GaGeTe₃ (P-31m)
functional: r2SCAN+rVV10
volume per atom: 30 A^3/atom

Ni₃La₇ (P6₃mc)
functional: GGA-PBEsol
volume per atom: 27 A^3/atom
measured: volume 28.83 Å³/atom (diffraction)

CrPdF₆ (P-1)
functional: r2SCAN+U
volume per atom: 12 A^3/atom

K2NiF4-type SnBa₂O₄
functional: HSE06+D3
volume per atom: 16 A^3/atom
measured: volume 16.17 Å³/atom (diffraction)

SnIn₁₀S₁₄ (Pm)
functional: r²SCAN
volume per atom: 24 A^3/atom

La2YCo (Pnma)
functional: r²SCAN
volume per atom: 29 A^3/atom

ScGa3N4 (Cm)
functional: r²SCAN
volume per atom: 12 A^3/atom

V₂Cd₃O₈ (C2/m)
functional: r2SCAN+U
volume per atom: 13 A^3/atom

Pt3Cu3Al2 (Pmmm)
functional: GGA-PBEsol
volume per atom: 13 A^3/atom

Ba₂GeTe₄ (Ama2)
functional: HSE06
volume per atom: 40 A^3/atom

NbSr₃O₆ (P2₁/c)
functional: r2SCANh
volume per atom: 15 A^3/atom

GaCoZr₄ (P4/mcc)
functional: r²SCAN
volume per atom: 19 A^3/atom

Cu₃TeSe₄ (Cmmm)
functional: r2SCAN+rVV10
volume per atom: 19 A^3/atom

Fe2CoPt4Cu (P4mm)
functional: r²SCAN
volume per atom: 14 A^3/atom

Mg₂TeI₂ (R-3m)
functional: HSE06+D3
volume per atom: 29 A^3/atom

Pd4Cu3Al2 (I4/mmm)
functional: r²SCAN
volume per atom: 13 A^3/atom